Simulation summary

A sheet of tetragonal FeTe (space group P4/nmm) (1 layer) was studied in PBE, where its largest single-site spin moment (m_max) equals 1.854 Bohr magnetons.
Within PBEsol, MnWO4 (manganese tungstate) (space group P2/c, #13) is found to have a largest single-site spin moment (m_max) of 4.309 Bohr magnetons. As measured, MnWO4 (P2/c) has an ordered moment of 4.5 μB (wolframite, monoclinic P2/c, for Mn, 9 K, neutron diffraction).
Within PBE0, a neutral cadmium-on-tellurium antisite defect in CdTe (cadmium telluride) (space group P3m1, #156) (36-atom cell) is found to have a largest single-site spin moment (m_max) of 0.088 Bohr magnetons.
Within HSE06, MnS2 (manganese disulfide) (space group Pa-3, #205) is found to have a largest single-site spin moment (m_max) of 1.128 Bohr magnetons. When MnS2 (pyrite, Pa-3) is measured, the ordered moment is 5 μB (for Mn).
Within PBE, Cs4IrPtF12 (space group P-3m1) is found to have a largest single-site spin moment (m_max) of 0.505 Bohr magnetons.
Within r2SCAN, a (110)-oriented surface of rock-salt europium monoxide (8.8 Å film) is found to have a largest single-site spin moment (m_max) of 6.676 Bohr magnetons.
A (010)-oriented surface of La2NiSnO6 (space group P2_1/c, #14) (11.6 Å film) was studied in PBE, where its largest single-site spin moment (m_max) equals 1.538 Bohr magnetons.
A neutral lithium monovacancy (6-fold site) in α-lithium nitride (32-atom cell) was studied in PBEsol, where its largest single-site spin moment (m_max) equals 0.263 Bohr magnetons.
A neutral germanium monovacancy in GeSi7 (space group Pm, #6) (32-atom cell) was studied in LAK, where its largest single-site spin moment (m_max) equals 0.250 Bohr magnetons.
A neutral indium monovacancy (next to 1 As and 3 Sb) in In4GaAs2Sb3 (space group Cm, #8) (30-atom cell) was studied in HSEsol, where its largest single-site spin moment (m_max) equals 0.074 Bohr magnetons.
Within PBE+D3(BJ), a neutral In-on-Te antisite in In2Ga2Se3Te (space group P3m1) (32-atom cell) is found to have a largest single-site spin moment (m_max) of 0.038 Bohr magnetons.
MnSb2F12 (space group P-1, #2) was studied in LDA, where its largest single-site spin moment (m_max) equals 4.829 Bohr magnetons.
A neutral cadmium monovacancy in cubic rubidium cadmium fluoride (40-atom cell) was studied in PBEsol, where its largest single-site spin moment (m_max) equals 0.000 Bohr magnetons.
Within rev-vdW-DF2, a sheet of CrPS4 (space group C2/m) (1 layer) is found to have a largest single-site spin moment (m_max) of 2.779 Bohr magnetons.
Within WC, a neutral Cd vacancy (site 2 of 2) in a sheet of Cd2AsPSe6 (30-atom cell) is found to have a largest single-site spin moment (m_max) of 0.000 Bohr magnetons.
Ti12Si12C23As (space group P3m1) was studied in PBE (remark: doubtful: the moment doesn't fit the electron count, so bands are partly filled on this k-mesh), where its largest single-site spin moment (m_max) equals 0.134 Bohr magnetons.
LiMnVO4 (space group Cmcm, #63) was studied in PBEsol (remark: not the ground state), where its largest single-site spin moment (m_max) equals 3.842 Bohr magnetons.
A (11-20)-oriented surface of NaCoOTe (space group R3m, #160) (4.9 Å film) was studied in PBEsol (remark: doubtful: the cells may differ in a second way, such as a distortion that only some of them made, so their differences needn't come from the stated change), where its largest single-site spin moment (m_max) equals 2.228 Bohr magnetons.
Within PBE, a neutral Al vacancy (site 2 of 4) in InAl4Sb5 (space group Cm) (30-atom cell) is found to have a largest single-site spin moment (m_max) of 0.093 Bohr magnetons.
Substitutional indium on the calcium site in SrCa2F6 (space group I4/mmm, #139) (25% In) was studied in r2SCAN (remark: doubtful), where its largest single-site spin moment (m_max) equals 0.283 Bohr magnetons.
Ga3FeO6 (space group R3, #146) was studied in PBEsol, where its largest single-site spin moment (m_max) equals 3.980 Bohr magnetons and its ΔH_mix relative to Fe2O3 (R-3c) and Ga2O3 (R-3c) equals 52.58 meV/atom.
Within MS2, substitutional aluminum on the silicon site (site 1 of 2) in MgSiO3 (magnesium metasilicate) (space group Imm2, #44) (16.7% Al) is found to have a largest single-site spin moment (m_max) of 0.105 Bohr magnetons.
The (11-20) surface of GdInN2 (space group R-3m) (3.5 Å film) was studied in HSE06+D3(BJ), where its largest single-site spin moment (m_max) equals 6.868 Bohr magnetons.
Within HSE06, Ba2HfRuO6 (space group P4/mmm, #123) (remark: not the ground state) is found to have a largest single-site spin moment (m_max) of 1.553 Bohr magnetons.